alpha-MnCl2·4H2O: calculated and measured properties

### Formation energy
| source | value | notes |
|---|---|---|
| r2SCAN+U+rVV10 | -1.215 eV/atom | calculated |
| lab | -407 kcal/mol for MnCl2(H2O)4, or -1.177 eV/atom | formation enthalpy, 298 K |
| lab | -1687.4 kJ/mol for MnCl2(H2O)4, or -1.1659 eV/atom | formation enthalpy, monoclinic |
| lab | -1690.3 kJ/mol for MnCl2(H2O)4, or -1.1679 eV/atom | formation enthalpy, monoclinic |
| lab | -404 kcal/mol for MnCl2(H2O)4, or -1.17 eV/atom | formation enthalpy |

### Volume
| source | value | notes |
|---|---|---|
| r2SCAN+U+rVV10 | 10.22 Å³/atom | calculated |
| lab | 10.82 Å³/atom | 293 K, diffraction |

### Curie-Weiss temperature
| source | value | notes |
|---|---|---|
| r2SCAN+U+rVV10 | -1.8 K | calculated |
| lab | -1.8 K | monoclinic |
| lab | -1.79 K | monoclinic |

### Density
| source | value | notes |
|---|---|---|
| r2SCAN+U+rVV10 | 2.14 g/cm³ | calculated |
| lab | 2.01 g/cm³ | monoclinic, specific gravity |

### Néel temperature
| source | value | notes |
|---|---|---|
| r2SCAN+U+rVV10 | 1.8 K | calculated |
| lab | 1.62 K | from an anomaly in thermal expansion, on a single crystal |
| lab | 1.622 K | specific heat |
| lab | 1.618 K | proton resonance |
| lab | 1.7 K | - |